Computed values

BiSbAlS4I in Cm, #8
functional: r2SCAN+D3(BJ)
CBM effective mass: 0.44 m_e

wurtzite HgTe in P63mc
functional: r2SCAN0
remark: doubtful: the k-mesh, or the interpolation on it, may be too coarse
calculated energy band gap: 0.8 eV
lab value: HgTe (phase not stated): band gap = 0.0 eV (zero-gap material)

Bi2Sb2S3Te3 in R-3m, #166
functional: PET-MAD-S 1.6+D3(BJ) (machine-learned potential)
heat of formation: -0.3 eV per atom

MnFeZn4 in P4/mmm, #123, under uniaxial strain of +1.6% in the [100] direction, other dimensions fixed
functional: LDA
electronic density of states near the Fermi level (within about 0.2 eV): 0.580 states/eV per atom
spin polarization P close to the Fermi level: -25.90 %
highest spin magnetic moment among all atomic sites: 2.824 μB

AlRu in P4/mmm, #123
functional: HSE06
electronic density of states near the Fermi level (within about 0.4 eV): 0.625 states/eV per atom

SrMoO4 (strontium molybdate) in C2/c, #15
functional: r2SCAN+D3(BJ)-ATM
static dielectric constant: 11
lab value: SrMoO4 (I41/a): static permittivity = 9.49 (ceramic, microwave frequency)

NaLiCdO2 in C2/m, +2.25% biaxial strain in the (001) plane, other dimensions held
functional: HSE06
remark: without LO-TO splitting
top zone-centre optical mode: 544 1/cm

CsRb2I3 in P-3m1
functional: LDA
directional harmonic mean hole mass ⟨1/mh*⟩⁻¹: 0.861 m_e
modulus of rigidity (Hill average): 7.29 GPa
Young's modulus (Voigt–Reuss–Hill average): 19.29 GPa
single-crystal elastic constant C11: 28.33 GPa
single-crystal elastic constant C12: 10.54 GPa

C5N4 in R3c, at 2 GPa
functional: PBEsol+D3(BJ)
calculated energy band gap: 5.1 eV

Cu3In in Pm-3m, #221
functional: HSEsol
electronic density of states near the Fermi level (within about 0.2 eV): 0.219 states/eV per atom
average Fermi velocity: 14.46 10⁵ m/s

beta-NbNO, under biaxial strain of +0.5% in the (010) plane
functional: DSH
calculated minimum direct band gap: 3.137 eV
lab value: NbNO (P21/c): band gap = 2.1 eV (film)

Mg4InGaAs2N8 in Pm, #6
functional: HSE06
calculated energy band gap: 3.2 eV